r2SCAN+D3(BJ) predicts that TaVMoS6 (P3m1) has a magnetic moment of 0.17 μB/atom.
r²SCAN predicts that LaAuMn2 (R3m) (remark: not the ground state) has a magnetic moment of 1.92 μB/atom.
GGA-PBEsol gives CrK₂O₂ (P-3m1) a magnetic moment of 0.59 μB/atom.
GGA-PBEsol gives FeMn₂Ti₃ (P4/mmm) (-1.5% (001) biaxial strain) a magnetic moment of 0.00 μB/atom.
RS-DDH predicts that MnCs₂Cl₄Br₂ (I4/mmm) has a magnetic moment of 0.33 μB/atom.
r²SCAN gives CuZnSr₄O₆ (C2/m) a magnetic moment of 0.08 μB/atom.
HSE12s gives Pt₃Co (C2/m) (+1.2% (001) biaxial strain) a magnetic moment of 0.89 μB/atom. In experiments on unstrained Co0.25Pt0.75 (Pm-3m), the saturation moment per atom is 0.7 μB.
r2SCAN+rVV10 predicts that Cr3Fe3Ir2N2 (Fmmm) (remark: doubtful: the run may have ended in a false, metastable or unconverged electronic or spin state) has a magnetic moment of 1.73 μB/atom.